Computed values

Q: What does r2SCAN+D3(BJ)-ATM give for Ga2GeSiO7 in Cm?
A: The calculated lowest direct band-gap energy E_dir is 3.573 eV.

Task: estimate the PET-OMat-S (machine-learned potential) result for monoclinic ZrPtS2Se2 in P2/m (remark: doubtful: it includes the strain energy of another functional's geometry).
Answer: heat of formation -0.82 eV/atom

Q: What does Stillinger-Weber (force field) give for trigonal cadmium zinc sulfide (CdZnS2) in P3m1 (P3m1-ordered, unlike-pair fraction 50%)?
A: The E − E(P3m1 order, 25% unlike pairs) is 0.366 meV atom⁻¹.

Q: What does GGA-PBE give for Ge2HfSiN4O2 in P1 (+2% uniaxial strain along [010])?
A: The m_e* is 0.44 m0.

Q: What does GGA-PBEsol give for hexagonal beryllium (Be) in P63/mmc (under an applied pressure of 12 GPa)?
A: The (V − V_0)/V_0 is -8.091 %.

Q: What does r2SCAN meta-GGA give for tetragonal lanthanum disulfide (LaS2) in P4/nmm (lattice parameters set to ErS2 values)?
A: The average DOS within approximately ±0.2 eV of the Fermi level is 0.153 states/eV per atom.

Task: estimate the r2SCAN meta-GGA result for Cu3PS3 in R3c.
Answer: heat of formation -0.22 eV/atom

Experimentally, unstrained NiTe (P63/mmc) has a volume of 18.45 Å³/atom (diffraction).
Q: What does PET-OMat-S (machine-learned potential) give for NiAs-type nickel(II) telluride (-1% strain applied along the [0001] axis)?
A: The V/N is 18.3 Å^3/atom.

Q: What does SevenNet-l3i5 (machine-learned potential) give for Sn2Si3C4Ge in Cm (+3% biaxial strain in the (001) plane)?
A: The ΔE vs. the undeformed cell is 20.70 meV atom⁻¹ and the direction-averaged in-plane stress σ_ip (positive for tension) is 7.255 GPa.

Q: What does GGA-PBEsol give for cubic AlB3N4 in P-43m?
A: The cell length a is 3.819 angstrom, the mass density is 3.441 g/cm^3 and the ⟨d_NN⟩ is 1.637 angstrom.

Task: estimate the GGA-PBE result for tetragonal niobium zirconium nitride (Nb2Zr2N3) in I4/mmm.
Answer: cell length a 4.535 angstrom, length of lattice vector c 8.771 angstrom, mass density 7.553 g/cm^3, ⟨d_NN⟩ 2.184 angstrom, shortest Zr–neighbor distance in the first coordination shell 2.173 angstrom and distance from Zr to its farthest first-shell neighbor 2.268 angstrom

Q: What does rigid-ion Morse (force field) give for rhombohedral magnesium zinc oxide (MgZnO2) in R-3m (+2% (0001) biaxial strain, out-of-plane dimension fixed)?
A: The ΔE vs. the undeformed cell is 9.475 meV atom⁻¹ and the direction-averaged in-plane stress σ_ip (positive for tension) is 7.779 GPa.

Task: estimate the DFT-LDA result for rhombohedral GeBiSbTe4 in R-3m (+1% strain applied along the [1-100] axis).
Answer: m_e* 0.10 m0

Task: estimate the GGA-PBE result for orthorhombic barium strontium zirconium oxide (BaSrZr2O6) in Pmm2.
Answer: m_e* 0.52 m0

Task: estimate the GGA-PBE result for Ni2AsSb in P-6m2 (-1.5% uniaxial strain along [11-20]).
Answer: V/N 16.4 Å^3/atom

Q: What does GGA-PBEsol give for tetragonal lead hafnium ruthenium oxide (Pb2HfRuO6) in P4/mmm (under an applied pressure of 5 GPa)?
A: The net spin moment is 0.13 μB per atom.

Task: estimate the DFT-LDA result for trigonal Al2NP in P3m1 (-1% (0001) biaxial strain).
Answer: V/N 14.4 Å^3/atom

Q: What does DFT-LDA give for M'-yttrium tantalate (-0.75% (001) biaxial strain)?
A: The ΔE vs. the undeformed cell is 1.306 meV atom⁻¹ and the direction-averaged in-plane stress σ_ip (positive for tension) is -2.417 GPa.

Task: estimate the GLLB-SC result for cubic barium tin oxide (-1% strain applied along the [001] axis) (remark: doubtful).
Answer: directional harmonic mean hole mass ⟨1/m_h*⟩⁻¹ 1.202 m0

Q: What does SevenNet-0 (machine-learned potential) give for trigonal cerium zirconium oxide (Ce2ZrO6) in P-3m1?
A: The heat of formation is -3.43 eV/atom.

Q: What does MACE-MPA-0 (machine-learned potential) give for orthorhombic hafnium tin oxide (HfSnO4) in Cmmm?
A: The V/N is 12.7 Å^3/atom.

Task: estimate the GGA-PBEsol result for rhombohedral magnesium zinc oxide (Mg3Zn4O7) in R3m (R3m-ordered, unlike-pair fraction 29%).
Answer: m_e* 0.23 m0

Q: What does PW91 give for hexagonal yttrium ruthenium silicide (YRu3Si2) in P6/mmm?
A: The average DOS within approximately ±0.2 eV of the Fermi level is 0.899 states/eV per atom.

Task: estimate the MACE-MPA-0 (machine-learned potential) result for monoclinic yttrium gallium aluminum nitride (YGaAl2N4) in Pm.
Answer: lowest q = 0 optical phonon frequency ν_opt (minus sign if imaginary) 105.7 cm-1

Q: What does PET-MAD-S 1.6 (machine-learned potential) give for tetragonal hafnium zirconium oxide (Hf3ZrO8) in P-4m2 (+0.8% (100) biaxial strain)?
A: The V/N is 11.3 Å^3/atom.

Task: estimate the LAK result for hexagonal Ca2SbH in P-6m2 (under an applied pressure of 6 GPa).
Answer: calculated lowest direct band-gap energy E_dir 2.068 eV

Task: estimate the Tersoff (force field) result for Ge3Si in C2/m (-0.8% biaxial strain in the (100) plane).
Answer: ΔE vs. the undeformed cell 1.718 meV atom⁻¹ and direction-averaged in-plane stress σ_ip (positive for tension) -1.581 GPa

Task: estimate the DFT-LDA result for GaGeSbSe4 in I-4m2 (at 6 GPa).
Answer: calculated energy band gap 0.00 eV

Q: What does revPBE give for orthorhombic magnesium zinc oxide (Mg2ZnO3) in Immm (+1% (010) biaxial strain)?
A: The ΔE vs. the undeformed cell is 1.620 meV atom⁻¹ and the direction-averaged in-plane stress σ_ip (positive for tension) is 2.470 GPa.

Task: estimate the RPBE result for orthorhombic PdSn.
Answer: average DOS within approximately ±0.2 eV of the Fermi level 0.271 states/eV per atom

Q: What does rigid-ion Morse (force field) give for BaCaTi2O6 in P4/mmm (+3% biaxial strain in the (110) plane)?
A: The V/N is 12.6 Å^3/atom.

Task: estimate the SevenNet-l3i5 (machine-learned potential) result for rhombohedral BaCaF2Br2 in R3m.
Answer: lowest q = 0 optical phonon frequency ν_opt (minus sign if imaginary) 33.73 cm-1